Simulation summary

AgZnPdF6 (space group C2/c) by DFT-r2SCAN => average electron effective mass 5.10 m_0
Ag3Sn (space group Pm-3m) by DFT-r2SCAN => G 22.7 GPa, Young's modulus (Y) 62.8 GPa, Poisson's ratio 0.38, crystal density 9.73 g/cc, bulk modulus 88.0 GPa, elastic anisotropy (universal index) 0.41 [expt.: Ag3Sn (Cu3Ti type (oP8), Pmmn): density 9.93 g/cm³; Ag3Sn (Pmmn): Young's modulus 75 GPa (nanoindentation)]